Calculated properties

GaBiO4 (space group Cmmm) by mBJ → calculated Eg^dir 0.844 eV
Ba2AlTaO6 (space group Fm-3m), P = 5 GPa by GW (G₀W₀@PBEsol) → calculated Eg^dir 5.346 eV
Mg2Zr2Au2AgZn (space group P-4m2) by rVV10 → N(E) within ~0.2 eV of EF 0.316 states/eV per atom
RaMg2SeS2 (space group Immm) by PET-MAD-S 1.6 (machine-learned potential) → bulk modulus 51 GPa
Y2ZrScP2 (space group Immm), +1.6% biaxial strain in the (001) plane, other dimensions held by DFT-r2SCAN → average nearest-neighbor distance ⟨dNN⟩ 2.893 angstrom, distance from scandium to the closest atom in its first coordination shell 2.854 angstrom, longest Sc bond length in the first coordination shell 2.896 angstrom
HfZrN2O (space group I4mm) by DFT-HSE06 → calculated bandgap 2.8 eV
LiO (space group P42/mnm), -2% biaxial strain in the (001) plane by PBEsol+D3(BJ) (remark: doubtful: it relaxed to a cell whose proportions differ from the given one's by over 8%) → ΔE vs. the undeformed cell 1.097 meV/atom, average of the two in-plane principal stresses (tension taken as positive) -1.054 GPa
SrSn2Ge2 (space group P-3m1) by SG4 → N(E) within ~0.2 eV of EF 0.259 states/eV per atom
antifluorite Ca2Si, +4.5% axial strain along [001] at fixed cross-section by DFT (LDA) → ΔE vs. the undeformed cell 15.23 meV/atom, applied uniaxial stress (σ > 0 for tension) 3.763 GPa
CsTl2InCl6 (space group R3), using the CsK2InCl6 cell parameters by DFT-PBEsol (remark: without LO-TO splitting) → top zone-centre optical mode 260 1/cm
stishovite (SiO2) (space group P4_2/mnm), [100] axis strained uniaxially by -2% by DFT-PBEsol → ΔE vs. the undeformed cell 3.194 meV/atom, applied uniaxial stress (σ > 0 for tension) -6.426 GPa
CsRbK2Se2 (space group P4mm) by PET-MAD-S 1.6 (machine-learned potential) → V/N 39 Å³ per atom
cubic ReO3 (space group Pm-3m), +1% uniaxial strain along [111] by DFT-PBEsol → ab-plane electron-phonon resistivity at room temperature 5.286 uOhm cm, c-axis electron-phonon resistivity at room temperature 5.123 uOhm cm, electron-phonon coupling parameter 0.202, electron mean free path at room temperature 26.14 nm; vs observed: unstrained ReO3 (Pm-3m): resistivity 10 μΩ cm (300 K), resistivity 9.2 μΩ cm (295 K)
MgRh2O6 (space group P-31m) by DFT-PBEsol (remark: without LO-TO splitting) → top zone-centre optical mode 587 1/cm
TaZn6Al (space group P4/mmm) by DFT-PBEsol → lowest optical phonon frequency at Γ (imaginary shown as negative) 86.07 1/cm, ab-plane electron-phonon resistivity at room temperature 17.78 uOhm cm, c-axis electron-phonon resistivity at room temperature 22.14 uOhm cm, electron-phonon coupling parameter 0.397, electron mean free path at room temperature 8.784 nm
Cu2CoI4 (space group I-42m) by DFT-PBEsol → maximum site-projected spin moment 2.104 Bohr magnetons, direction-averaged hole mass mh (harmonic mean) 1.243 m₀
CuAl2PS2 (space group I-4m2) by DFT-HSE06 (remark: doubtful: it includes the strain energy of another functional's geometry) → E_f -0.9 eV atom⁻¹
Hf3TiC4 (space group Pm-3m) by DFT-r2SCAN → E_f -1.1 eV atom⁻¹
ScZrTaO6 (space group P4_2nm), +1.2% (001) biaxial strain by r2SCAN+rVV10 → calculated Eg^dir 3.910 eV
BeCu2BrCl3 (space group Cm), -2.4% (010) biaxial strain by DFT-r2SCAN → ΔE vs. the undeformed cell 3.935 meV/atom, average of the two in-plane principal stresses (tension taken as positive) -1.265 GPa
GeP (space group R3m) by r2SCAN-L → N(E) within ~0.2 eV of EF 0.022 states/eV per atom
TiAuIn2 (space group P4/mmm) by MACE-MPA-0 (machine-learned potential) → lowest optical phonon frequency at Γ (imaginary shown as negative) 46.86 1/cm
Mg4SSe3 (space group R3m) by MACE-MPA-0 (machine-learned potential) (remark: without LO-TO splitting) → top zone-centre optical mode 362 1/cm
HfV2N (space group P4/nmm), on the lattice of HfTa2N by AM05 → magnetic moment 0.2 μB/atom